RhAuGeS4 [Imma, orthorhombic], (100) in-plane biaxial strain of -1.5%
functional: PET-OMat-S (machine-learned potential)
volume: 18.7 Å³ per atom

CdErCsTe3 [Cmcm, orthorhombic], +1.5% [001] uniaxial strain
functional: SevenNet-l3i5 (machine-learned potential)
volume: 39.3 Å³ per atom
measured: unstrained CdErCsTe3 (Cmcm): volume 36.59 Å³/atom (293 K, diffraction)

Al5Cu2NiPt2 [Cm, monoclinic]
functional: DFT (r2SCAN)
volume: 14.3 Å³ per atom

magnesium [Im-3m, cubic]
functional: vdW-DF2
volume: 22.6 Å³ per atom
measured: Mg (P63/mmc): volume 23.24 Å³/atom (diffraction)

Al5AuMoNb [Pmm2, orthorhombic]
functional: r²SCAN+D3(BJ)+SOC
volume: 15.3 Å³ per atom

Ni5Lu [P6/mmm, hexagonal]
functional: hybrid DFT (HSE06)
remark: doubtful
volume: 13.4 Å³ per atom
measured: volume 13.39 Å³/atom (diffraction)

Cu3Al [P63/mmc]
functional: EAM (force field)
volume: 13.2 Å³ per atom

AlGaTe2 [Cm], +3% biaxial strain in the (001) plane
functional: HSE06+D3
volume: 32.7 Å³ per atom

β-indium monoselenide [P63/mmc, hexagonal], (0001) in-plane biaxial strain of +1%
functional: rev-vdW-DF2
volume: 30.5 Å³ per atom

WMn3O6 [R-3, rhombohedral]
functional: DFT (r2SCAN)
remark: not the ground state
volume: 11.9 Å³ per atom
measured: volume 11.96 Å³/atom (diffraction)

Cd2Zn2S3Se [R3m]
functional: Stillinger-Weber (force field)
volume: 23.1 Å³ per atom

SrBiFeZrO6 [R3]
functional: PET-OMat-S (machine-learned potential)
remark: not the ground state
volume: 13.7 Å³ per atom